When Hf3Co6AlIn2 (Immm) is calculated with HSEsol, the calculated energy gap is 0.00 eV. When paramontroseite VO2 ((010) biaxial strain, ε = +1.2%) is calculated with HSE06 (remark: doubtful), the calculated energy gap is 1.19 eV. In experiments on unstrained VO2 (monoclinic M1, P21/c), the band gap is 0.6 eV.